Calculated properties

PET-OMat-S (machine-learned potential) gives Co2Pt5Ni3 (C2/m, No. 12) (ε_biax = +1.6% in the (001) plane, all other strains zero) an energy relative to the unstrained cell of 9.253 meV/atom and a mean in-plane stress, positive in tension of 6.720 GPa.
PET-MAD-S 1.6 (machine-learned potential) gives ZrPo (P63/mmc, No. 194) (remark: without LO-TO splitting) a top optical phonon of 147 cm-1.
rMS-RPBEl predicts that LaIr2AsSi (I4mm, No. 107) has a density of states within about 0.2 eV of the Fermi level of 0.355 states/eV per atom.
mBEEF gives PbCdSn2Te4 (Imma) a density of states within about 0.4 eV of the Fermi level of 0.199 states/eV per atom.
PBEsol gives Ca2CoO3 (Immm, No. 71) a volume of 12 Å³/atom. In the lab, Ca2CoO3 (Cm) shows a volume of 19.71 Å³/atom (diffraction).
EAM (force field) predicts that FeNi5 (Cmmm, No. 65) (uniaxially strained by +1.5% along [001]) has an energy relative to the unstrained cell of 0.878 meV/atom and a uniaxial stress, positive in tension of 1.762 GPa.
PBEsol gives Fe2Mn (C2/m, No. 12) (uniaxially strained by +1.5% along [010]) a longest distance from Mn to its first shell of neighbours of 2.474 Å and a mean transverse strain of -0.517 %.
PET-OMat-S (machine-learned potential) predicts that Zr2Ta2NbNi (C2/m) has a volume of 19 Å³/atom.